Computed values

Eu2Ge5N8 (space group Pmn21)
functional: PBE+U
computed band gap on the k-point mesh, which may exceed the true gap (0 if below 0.1 eV): 1.06 eV

Br3ClMgNi, 2D form
functional: GGA-PBEsol
maximum site-projected spin moment: 1.362 μB

AuCo4GaS8 (space group F-43m)
functional: GGA-PBE
computed direct band gap: 0.577 eV

hexagonal LaCl3 (space group P63/m)
functional: r2SCAN meta-GGA
volume: 26.8 A^3/atom

orthorhombic ordered In0.75Ga0.25Te0.5Se0.5 (space group No. 22), 1.5 GPa
functional: r2SCAN meta-GGA
volume: 28.4 A^3/atom

3C-SiC (space group F-43m)
functional: HSE06@PBE
computed Eg: 2.26 eV
measured: band gap 2.4 eV (beta)

tetragonal GeHf3O8 (space group No. 115)
functional: GW (G0W0 from PBE)
computed Eg: 2.45 eV

rhombohedral CsPt2Se3 (space group No. 166), in the CsPt2S3 lattice
functional: r2SCAN meta-GGA
CBM effective mass: 0.37 m₀

monoclinic ordered NiGe0.5Si0.5 (space group No. 4)
functional: GGA-PBE
E_form: -0.27 eV atom⁻¹

monoclinic C3HfN3Ti5 (space group No. 6)
functional: WC
near-Fermi-level density of states (DOS, window half-width ≈ 0.4 eV): 0.310 states/eV per atom

trigonal CGe2Si2Sn (space group No. 156)
functional: r2SCAN+rVV10
remark: doubtful: it includes the strain energy of another functional's geometry
E_form: 0.36 eV atom⁻¹

Nb6CN5 (space group C2/m)
functional: PET-OMAD-S (machine-learned potential)
compression modulus: 292 GPa

tetragonal CaO2Zn (space group No. 115), +1.5% biaxial strain parallel to (001), zero out-of-plane strain
functional: GGA-PBEsol
lowest Γ-point phonon frequency excluding acoustic modes (imaginary reported as negative): 179.2 cm-1

MgZnGe2O4 (space group Pm), Pm order with 58% unlike pairs
functional: r2SCAN meta-GGA
volume: 13.6 A^3/atom

monoclinic C2NaO6Y (space group No. 5), uniaxial strain ∥ [100]: +0.8%
functional: HSE06@PBE
computed Eg: 6.79 eV

cubic CoCs2F6Na (space group No. 225), uniaxial ε_[111] = -1.5%, ε⊥ = 0
functional: GGA-PBE
net magnetic moment μ: 0.40 Bohr magnetons per atom

tetragonal CoFe2Pd (space group No. 123)
functional: PET-OMat-S (machine-learned potential)
volume: 12.7 A^3/atom

rhombohedral ordered Ge0.5Si0.5C (space group No. 160)
functional: GGA-PBE
mass per unit volume: 4.567 g/cm^3
average nearest-neighbor distance: 1.915 Å
a: 3.176 Å
lattice constant c: 15.57 Å
mean bond length between the Ge site and its 4 nearest neighbours: 1.973 Å

tetragonal ordered Hf0.5Zr0.5NF (space group No. 115), uniaxial strain ∥ [110]: +1%
functional: GW (G0W0 from PBE)
computed Eg: 4.70 eV

NiAg2Al5 (space group Pmm2), +1.2% biaxial strain in the (001) plane
functional: GGA-PBE
near-Fermi-level density of states (DOS, window half-width ≈ 0.2 eV): 0.336 states/eV per atom

orthorhombic B7InP8 (space group No. 25)
functional: DFT-LDA
remark: doubtful: it includes the strain energy of another functional's geometry
E_form: 0.34 eV atom⁻¹

NiWO4 (space group P2/c), -1.5% uniaxial strain along [001]
functional: PBEsol+U
net magnetic moment μ: 0.33 Bohr magnetons per atom

orthorhombic BiF3, +2% (001) biaxial strain
functional: GGA-PBEsol
computed Eg: 5.08 eV

monoclinic LiPSe2 (space group No. 9), +0.8% (100) biaxial strain
functional: WC
computed direct band gap: 0.975 eV

rhombohedral ordered Sc0.5Ga0.5N (space group No. 166)
functional: GGA-PBEsol
a: 3.106 Å
lattice constant c: 14.76 Å
mass per unit volume: 5.768 g/cm^3
average nearest-neighbor distance: 2.162 Å

monoclinic Sb2Se5Sn2 (space group No. 8), uniaxial strain ∥ [100]: -1%
functional: SevenNet-0 (machine-learned potential)
volume: 29.6 A^3/atom

rhombohedral As2MnPb (space group No. 160), 4 GPa
functional: r2SCAN meta-GGA
near-Fermi-level density of states (DOS, window half-width ≈ 0.2 eV): 0.356 states/eV per atom
avg. Fermi velocity vF: 5.962 10⁵ m/s
spin polarization around the Fermi energy: 2.22 %
maximum site-projected spin moment: 3.778 μB

B2 RuSc, 4 GPa
functional: GGA-PBE
near-Fermi-level density of states (DOS, window half-width ≈ 0.2 eV): 0.893 states/eV per atom
avg. Fermi velocity vF: 5.323 10⁵ m/s

rhombohedral CuGaS2 (space group No. 166)
functional: DFT-LDA
compression modulus: 108 GPa
measured: CuGaS2 (I-42d): bulk modulus 97 GPa

tetragonal Al3Cu2Ni (space group No. 123), in the PtCu2Al3 lattice
functional: GGA-PBE
computed Eg: 0.00 eV

tetragonal AgRu2Ti (space group No. 123)
functional: PET-MAD-S 1.6 (machine-learned potential)
volume: 15.0 A^3/atom

tetragonal AgIn2N (space group No. 123), in the AgLi2N lattice
functional: GGA-PBEsol
computed Eg: 0.00 eV